First-principles data

Co2ZnAl3 in P4/mmm, (110) surface, 6.1 Å film by HSE06 (remark: doubtful) → spin polarisation near the Fermi level -16.93 %
PdNi₄Cu₃ in P2/c, No. 13, Ag-on-Pd substitution, 1/4 substitution by r2SCAN+rVV10 (remark: doubtful: the average over energy may be far from the value at the Fermi level itself, and can even change the other way) → spin polarisation near the Fermi level -62.64 %
TiAu₄ in C2/m, No. 12, Ru-on-Ti substitution, 1/6 substitution by PBEsol → spin polarisation near the Fermi level -1.67 %
Fe5Co2Pt2Ni in P4mm, (110) surface, 7.6 Å film by PBEsol (remark: doubtful) → spin polarisation near the Fermi level -50.54 %
MnNi2, (001) film, about 11 Å thick ({100} on the underlying cubic axes), with Co for the outermost Mn by r2SCAN → spin polarisation near the Fermi level -68.46 %, largest atomic spin magnetic moment 3.641 Bohr magnetons
ScHfPd₆ in P4/mmm, No. 123, Co-on-Pd substitution (next to 8 Pd and 4 Sc), 1/24 substitution by HSE06 → spin polarisation near the Fermi level -3.56 %, net spin magnetisation per cell 1.977 Bohr magnetons, largest atomic spin magnetic moment 2.039 Bohr magnetons
alpha-Sn in Fd-3m, No. 227, substitutional Mo dopant, 1/32 substitution by PBEsol (remark: doubtful) → spin polarisation near the Fermi level -9.53 %
Hf2Au3Cu, (110) film, about 7 Å thick, with Hg for the outermost Au by PBEsol (remark: doubtful: the run may have ended in a false, metastable or unconverged electronic or spin state) → spin polarisation near the Fermi level -6.52 %, largest atomic spin magnetic moment 0.329 Bohr magnetons
TaV₃Cr₂Co₂ in I4mm, No. 107 by r2SCAN (remark: doubtful) → spin polarisation near the Fermi level 68.00 %, largest atomic spin magnetic moment 1.312 Bohr magnetons, mixing energy relative to Ta₂CrCo and V₂CrCo in the P4/mmm structure 0.306 meV atom⁻¹
MgHoSn in I4/mmm, No. 139 by PBEsol → spin polarisation near the Fermi level -83.86 %, largest atomic spin magnetic moment 3.638 Bohr magnetons [experimental value: ordered moment = 9.86 μB (for Ho, 2 K, neutron powder diffraction)]
KOsOBr4 in C2/m, sheet, 1 layer by HSE06+D3(BJ) → spin polarisation near the Fermi level -35.27 %
Co₃Ni(111) surface in Pm-3m, No. 221, film thickness 10.0 Å by PBEsol (remark: doubtful) → spin polarisation near the Fermi level -67.53 %
Mn14FeCo in P4/mmm by PBEsol (remark: doubtful) → spin polarisation near the Fermi level -6.10 %, largest atomic spin magnetic moment 1.423 Bohr magnetons
MnPdNiGa in I-4m2, (100) surface, 3.8 Å film by HSE06 (remark: doubtful) → spin polarisation near the Fermi level 16.14 %
RhNi₄Cu₄(001) surface in I4/mmm, No. 139, film thickness 7.0 Å by HSE06 (remark: doubtful) → spin polarisation near the Fermi level 13.77 %
CoAg₃Cu₂(11-20) surface in P3m1, No. 156, film thickness 5.4 Å by HSE06 (remark: doubtful) → spin polarisation near the Fermi level -7.12 %